We ran GGA-PBE on orthorhombic ZrNbTi2O8 (C222) (biaxially strained by +0.8% in the (010) plane) and found that its total magnetic moment per atom is 0.04 μB per atom.

We ran DFT-LDA on tetragonal Ni (nickel) (I4/mmm) (P = 2 GPa) (remark: doubtful) and found that its total magnetic moment per atom is 0.58 μB per atom. Experimentally, Ni (Fm-3m) at ambient pressure has a saturation moment per atom of 0.606 μB (extrapolated to 0 K).

We ran PBE+U on monoclinic Rb2K2Co3O6 (C2/m) and found that its total magnetic moment per atom is 0.39 μB per atom.

We ran r²SCAN on tetragonal Fe8Co7Ni (P4/mmm) and found that its total magnetic moment per atom is 2.35 μB per atom.

We ran GGA-PBEsol on tetragonal La2ScTiO6 (P4/mmm) (P = 8 GPa) (remark: doubtful) and found that its total magnetic moment per atom is 0.00 μB per atom.

We ran GGA-PBE on orthorhombic FeCoPdNi (Pmmm) and found that its total magnetic moment per atom is 1.38 μB per atom. In the lab, Fe0.25Co0.25Ni0.25Pd0.25 (alloy, Fm-3m) shows a saturation moment per atom of 1.458 μB (50 K, isothermal magnetization curve).

We ran optB88-vdW on TiCrB3 (Cmcm) and found that its total magnetic moment per atom is 0.22 μB per atom.

We ran r²SCAN on monoclinic LiMnMo2O8 (C2/c) and found that its total magnetic moment per atom is 0.33 μB per atom.

We ran GGA-PBE on orthorhombic CrVIrC2 (Pnnm) and found that its total magnetic moment per atom is 0.00 μB per atom.

When MnPtNi2 (Pmm2) is calculated with GGA-PBEsol, the total magnetic moment per atom is 1.20 μB per atom.

When rhombohedral CoNi2Cu (R3m) is calculated with GGA-PBE, the total magnetic moment per atom is 0.68 μB per atom.

When BaMnSb2 (I4/mmm) (-1.2% biaxial strain in the (100) plane) is calculated with GGA-PBEsol, the total magnetic moment per atom is 0.00 μB per atom.